Computed values

formula & space group & theory & remark & magnetization M [Bohr magnetons per atom] & experimental value \\
\hline
Ba2GdInSe5 & Cmc21 & BLYP & in its own antiferromagnetic order & 0.00 & - \\
TiAl3-type Pd3Ta & - & HSE06+D3 & - & 0.00 & - \\
I2Mo & Cmce & MS2 & - & 0.00 & - \\
B19 PdTi & Pmma & BLYP & - & 0.00 & - \\
C15 Pt2Tm & - & optB86b-vdW & 4f moments left out & 0.00 & - \\
Nd3Te4 & I-43d & hybrid DFT (HSE06) & 4f moments left out & 0.00 & - \\
clinopyroxene CrGe2LiO6 & P2_1/c & r²SCAN+D4 & in its own antiferromagnetic order & 0.00 & - \\
MnBr2 & P-3m1 & PBE0 & in its own antiferromagnetic order & 0.00 & - \\
CaMn2O4 & Pbcm & B3LYP & in its own antiferromagnetic order & 0.00 & - \\
cubic Laves phase Co2Hf & - & revPBE & - & 0.47 & - \\
spinel Fe2MnO4 & Fd-3m & RPBE & - & 0.71 & saturation moment per atom 0.714 μB (spinel, 0 K) \\
AsCeRh & Pnma & optB86b-vdW & - & 0.00 & - \\
GdAg2 & I4/mmm & DFT (PBE) & in its own antiferromagnetic order & 0.00 & - \\
CdCeCsSe3 & Cmcm & RPBE & in its own antiferromagnetic order & 0.00 & - \\
rock-salt CeN & - & optB88-vdW & - & 0.22 & - \\
delta-TiH2 & Fm-3m & SCAN & - & 0.08 & - \\
Fe2SiO4 & Pnma & r²SCAN0 & in its own antiferromagnetic order & 0.00 & - \\
ZnMn2O4 & I41/amd & vdW-DF-cx & in its own antiferromagnetic order & 0.00 & - \\
rock-salt EuSe & - & LAK & - & 3.50 & saturation moment per atom 3.35 μB (0 K) \\
C15 Cr2Zr & Fd-3m & B3LYP & in its own antiferromagnetic order & 0.00 & - \\
L12 CrPt3 & - & DFT (PBE) & - & 0.68 & net moment 0.63 μB/atom (from the magnetisation, on an annealed alloy) \\
EuF2 & Fm-3m & PBE+D3 & - & 2.33 & - \\
Zr2Ga & I4/mcm & HSEsol & - & 0.00 & - \\
Ir3Ge7-type Mo3Sb7 & - & MS2 & - & 0.00 & - \\